DFT results

| formula | symmetry | system | theory | volume [Å3/atom] | experiment |
|---|---|---|---|---|---|
| RbBiSb | C2/m | - | r2SCAN+rVV10 | 39 | - |
| iron(III) chloride | Im-3 | - | r2SCAN+U+rVV10 | 23 | FeCl3 (R-3): volume = 23.12 Å³/atom (diffraction) |
| Mo2KBr7 | Pmmn | - | r2SCAN+rVV10 | 29 | - |
| Sn2NaRbO3 | R32 | - | r2SCAN | 21 | - |
| RuMnP | P4/nmm | - | r2SCAN+rVV10 | 14 | - |
| BeMgO2 | Pna2_1 | - | r2SCAN | 9 | - |
| Co2TiSc | Fm-3m | - | r2SCAN | 14 | - |
| CsHfTe3 | P63/mmc | - | r2SCAN | 38 | - |
| CeCu2Si2 | I4/mmm | no spin | r2SCAN | 16 | CeCu2Si2 (I4/mmm): volume = 16.59 Å³/atom (198 K, diffraction) |
| Ir2KSbAs | P4/nmm | - | r2SCAN | 24 | - |
| Cu4Na2S3 | C2/m | - | r2SCAN | 16 | volume = 16.50 Å³/atom (diffraction) |
| Be2WC2 | P6_3/mmc | - | r2SCAN+rVV10 | 8 | - |